Simulation summary

Measurements on Ga7Te10 (R32) find a = 14.323, c = 17.855 Å (diffraction). When Ga7Te10 in R32 is calculated with DFT-r2SCAN, the lattice parameter a is 14.58 Å and the unit-cell parameter c is 18.03 Å.
When a Sb dopant on a Se site in wurtzite zinc monoselenide in P63mc (under +2% of biaxial strain in the (0001) plane, 1 in 18) is calculated with DFT-PBE, the lattice parameter a is 4.131 Å, the unit-cell parameter c is 6.616 Å, the mean distance between the dopant and its 4 nearest neighbours is 2.599 Å and the ΔV_atom/V_atom is 0.772 %.
When a C dopant on a N site (next to 1 Hf, 3 Ti and 2 Zr) in Ti4ZrHfN6 in C2/m (16.7% C) is calculated with DFT-r2SCAN, the lattice parameter a is 15.98 Å, the lattice parameter b is 3.096 Å, the unit-cell parameter c is 5.368 Å, the mean distance between the dopant and its 6 nearest neighbours is 2.191 Å and the ΔV_atom/V_atom is 1.259 %.
We ran DFT-PBEsol on an Al dopant on a Si site (site 2 of 2) in ordered Ge0.25Si0.75O2 in P-4 (1 in 6) and found that its lattice parameter a is 5.066 Å, its unit-cell parameter c is 7.547 Å, its mean distance between the dopant and its 4 nearest neighbours is 1.742 Å and its ΔV_atom/V_atom is 5.448 %.